Task: estimate the DFT-r2SCAN result for Te incorporated on the As sublattice (site 3 of 3) in In3Al4P4As3 (space group Cm) (on 1 of 9 sublattice sites) (remark: doubtful).
Answer: net spin magnetic moment per cell 0.199 Bohr magnetons and largest atomic spin magnetic moment 0.012 Bohr magnetons

Task: estimate the DFT (LDA) result for a (001)-oriented alpha-cristobalite SiO2 surface (t_film = 6.9 Å).
Answer: surface energy γ 2.3 J m-2
Experimentally, SiO2 (phase not stated) has a mean surface energy of 0.2577 J/m² (powder, filler surface in air, sum of dispersion and polar components, gravimetric wetting measurement).

Q: What does PET-OMat-S (machine-learned potential) give for NbWTe4 (space group Pmn21)?
A: The average volume per atom is 27 Å3/atom.

Task: estimate the DFT-PBE result for a (100)-oriented CoCu surface (space group C2/m) (t_film = 4.1 Å).
Answer: surface energy γ 1.6 J m-2

Task: estimate the DFT-r2SCAN result for TiGe2O6 (space group C2) (remark: doubtful).
Answer: hole effective mass m_h* harmonically averaged over directions 4.004 m_0

Q: What does DFT-PBE give for a (010)-oriented Ga2AlAs3 surface (space group Imm2) (t_film = 6.1 Å)?
A: The CBM depth below vacuum is 4.9 eV.

Q: What does DFT-r2SCAN give for hP12-WB2 (space group P63/mmc)?
A: The a-axis lattice constant is 3.012 angstrom and the c lattice constant is 13.98 angstrom.
Experimentally, WB2 (P63/mmc) has a = 2.983, c = 13.879 Å (X-ray diffraction).

Q: What does DFT-PBEsol give for Mg4SnSiGe2O12 (space group P1)?
A: The average nearest-neighbor distance around Si (CN = 6) is 1.879 angstrom.

Task: estimate the PBE+D3(BJ) result for InGaSSe (space group R3m).
Answer: a-axis lattice constant 3.819 angstrom, c lattice constant 23.95 angstrom, ρ_calc 4.867 g/cm³, mean NN distance 2.507 angstrom and avg. interlayer spacing 7.984 angstrom

Q: What does DFT-PBEsol give for tetragonal LaC2?
A: The a-axis lattice constant is 3.892 angstrom, the c lattice constant is 6.529 angstrom, the ρ_calc is 5.472 g/cm³, the mean NN distance is 1.735 angstrom and the minimum nearest-neighbour distance is 1.294 angstrom.
In the lab, it shows a = 3.934, c = 6.572 Å (CaC2 type, 297 K, neutron diffraction) and a density of 5.29 g/cm³ (tetragonal, 298 K).

Q: What does DFT (LDA) give for a (100)-oriented Sc2InAl2N5 surface (space group C2/m) (t_film = 4.4 Å) (remark: doubtful: it includes the strain energy of another functional's geometry)?
A: The surface energy γ is 3.3 J m-2.

Q: What does DFT-r2SCAN give for a (001)-oriented CrB-type CaSi surface (t_film = 7.7 Å) (remark: doubtful: it includes the strain energy of another functional's geometry)?
A: The surface energy γ is 0.9 J m-2.

Q: What does r2SCAN+rVV10 give for the (0001) surface of hexagonal La2O3 (space group P-3m1) (12.1 Å film)?
A: The CBM depth below vacuum is 1.3 eV.
Experimentally, La2O3 (P-3m1) has an electron affinity of 1.9 eV.

Task: estimate the DFT-r2SCAN result for a (010)-oriented Ta2O5 surface (space group Cmmm) (t_film = 13.1 Å) (remark: doubtful: it includes the strain energy of another functional's geometry).
Answer: surface energy γ 0.8 J m-2

Task: estimate the DFT-PBEsol result for neutral antisite S on the Se sublattice (site 2 of 4) in Pt3TeSSe4 (space group Cm) (supercell of 27 atoms).
Answer: average outward relaxation of the first-neighbor shell around the defect -0.030 angstrom and greatest distance moved by any host atom 0.042 angstrom

Q: What does DFT-PBE give for Cd3CoSe4 (space group Amm2)?
A: The computed E_g is 0.2 eV.